DFT results

Within HSE06 hybrid DFT, Pb2Rb2O3 (space group I213, #199) is found to have a formation energy of -1.2 eV/atom.
γ-BeCu was studied in r2SCAN+rVV10, where its formation energy equals -0.1 eV/atom.
Sn2Sr6NH (space group Fm-3m, #225) was studied in r2SCAN meta-GGA, where its formation energy equals -0.8 eV/atom.
Si11As4 (space group C2/m, #12) was studied in r2SCAN meta-GGA, where its formation energy equals 0.0 eV/atom.
Within r2SCAN meta-GGA, AlCd2NaTe4 (space group I-42m, #121) is found to have a formation energy of -0.7 eV/atom.
BiRh3O6 (space group C2/m) was studied in r2SCAN meta-GGA, where its formation energy equals -0.9 eV/atom.
PdBaF4 (space group Cmc21, #36) was studied in r2SCAN+rVV10, where its formation energy equals -2.8 eV/atom.
KTlPb (space group P4/nmm) was studied in r2SCAN meta-GGA, where its formation energy equals -0.2 eV/atom.
Rh6Ti2B (space group Fm-3m, #225) was studied in r2SCAN meta-GGA, where its formation energy equals -0.7 eV/atom.
Pd3Ca2Li (space group R-3m, #166) was studied in r2SCAN meta-GGA, where its formation energy equals -0.6 eV/atom.
ordered MgSn0.5Ge0.5N2 (space group Pmn21, #31) was studied in r2SCAN meta-GGA, where its formation energy equals -0.6 eV/atom.
Ti5Ge3 (space group I4/mcm, #140) was studied in r2SCAN meta-GGA, where its formation energy equals -0.7 eV/atom. Experimentally, Ti5Ge3 (P63/mcm) has a formation enthalpy of -558 kJ/mol, or -0.723 eV per atom (give or take 0.052, by the third law with an estimated entropy, at 298 K, by Knudsen effusion mass spectrometry).
Co2BeO4 (space group P63mc, #186) was studied in r2SCAN+U+rVV10, where its formation energy equals -1.7 eV/atom.
In4C6Te5 (space group R3m, #160) was studied in r2SCAN+rVV10, where its formation energy equals -0.2 eV/atom.
Within r2SCAN meta-GGA, BiLa7P3S3 (space group R3, #146) is found to have a formation energy of -2.0 eV/atom.
ordered In0.125Ga0.875N (space group P3m1, #156) was studied in HSE06 hybrid DFT, where its formation energy equals -0.3 eV/atom.